Simulation summary

[r²SCAN] Ag2CdSnTe4 (space group I-42m, tetragonal), (001)-oriented surface (remark: may be polar): surface energy = 0.64 J/m2
[HSE] Sr3La4O9 (space group Cc, monoclinic): calculated band gap = 5.34 eV
[GGA-PBEsol] HgCd2 (space group I4/mmm, tetragonal): calculated band gap = 0.00 eV
[AMSET without the carriers' screening of phonons (r2SCAN's bands fitted to HSE06's, with spin-orbit coupling)] arsenopyrite-type RuSbTe: share of polar phonons in the pure crystal's scattering of electrons at 600 K = 78 %, ratio of the best axis's peak power factor with electrons at 600 K by AMSET to the worst axis's at that doping = 2.0, peak power factor with electrons at 600 K by AMSET along the best axis = 52.8 μW/(cm K²), conductivity with 10¹⁹ electrons per cm³ at 600 K by AMSET = 10 S/cm, mobility with 10¹⁹ electrons per cm³ at 600 K by AMSET = 6 cm²/(V s)
[r²SCAN] Co3Ir5 (space group C2/c, monoclinic): formation energy = 0.04 eV/atom
[Boltzmann equation in the hybrid HSE06] Cu2ZnSnS4 (space group I-4), temperature: 300: mean lattice thermal conductivity at 300 K by the Boltzmann equation in HSE06 = 8.52 W/(m K), lattice thermal conductivity in its worst direction at 300 K by the Boltzmann equation in HSE06 = 8.33 W/(m K), ratio of the best direction's lattice thermal conductivity to the worst's at 300 K by the Boltzmann equation in HSE06 = 1.07, mean width of the phonons, as a share of their frequency, at 300 K by the Boltzmann equation in HSE06 = 2.78 %; vs observed: thermal conductivity = 4.72 W/(m K) (300 K)
[r²SCAN] As2S5 (space group P21/c): formation energy = -0.08 eV/atom; vs observed: As2S5 (amorphous): formation enthalpy = -34.76 kcal/mol (298 K)
[Boltzmann equation in the hybrid HSE06] GeSe2 (space group Fd-3m), temperature: 300 (remark: k-mesh untested): mean lattice thermal conductivity at 300 K by the Boltzmann equation in HSE06 = 2.26 W/(m K), lattice thermal conductivity in its worst direction at 300 K by the Boltzmann equation in HSE06 = 2.26 W/(m K), ratio of the best direction's lattice thermal conductivity to the worst's at 300 K by the Boltzmann equation in HSE06 = 1.00
[r²SCAN] Sc10As3Te3 (space group P-62m, hexagonal): shear modulus = 46 GPa, Young's modulus = 118 GPa
[r²SCAN] Ca5Sb2Te2 (space group Cmce, orthorhombic): lattice thermal conductivity along a at 300 K by the Boltzmann equation in r2SCAN = 1.00 W/(m K), lattice thermal conductivity along b at 300 K by the Boltzmann equation in r2SCAN = 0.83 W/(m K), lattice thermal conductivity along c at 300 K by the Boltzmann equation in r2SCAN = 0.98 W/(m K), free path beyond which half of the heat is carried at 300 K by the Boltzmann equation in r2SCAN = 13.4 nm, mean lattice thermal conductivity with one isotope of each element at 300 K by the Boltzmann equation in r2SCAN = 0.94 W/(m K), share of the heat-carrying phonons' scattering that is by four-phonon collisions at 300 K by the Boltzmann equation in r2SCAN = 11.4 %
[HSE] C40 chromium disilicide (space group P6_222, hexagonal): calculated least direct gap = 1.62 eV, density = 5.23 g/cm³, energy above competing phases = 42 meV/atom; vs observed: smallest direct gap = 0.67 eV (optical absorption), density = 4.99 g/cm³ (298 K, X-ray density)
[r²SCAN] Dy2Fe14Al3 (space group R3m, rhombohedral): shear modulus = 62 GPa, Young's modulus = 158 GPa
[r²SCAN] Mg2Al4Si5O18 (space group Cccm, orthorhombic): net magnetic moment = 0.00 μB/atom
[r2SCAN with the coupling to phonons] KCu4Se3 (space group P4/mmm, tetragonal): Sommerfeld coefficient γ in r2SCAN, with any correction for spin-orbit coupling = 9.47 mJ/(mol K²)
[Meep, on r2SCAN] Zr2InN (space group P6_3/mmc, hexagonal): wire-grid extinction ratio at 365 nm = 24.6 dB, wire-grid transmittance at 365 nm = 65 %
[r²SCAN] NiNb3S6 (space group P6_322, hexagonal): volume = 17.4 Å³/atom; vs observed: volume = 17.12 Å³/atom (diffraction)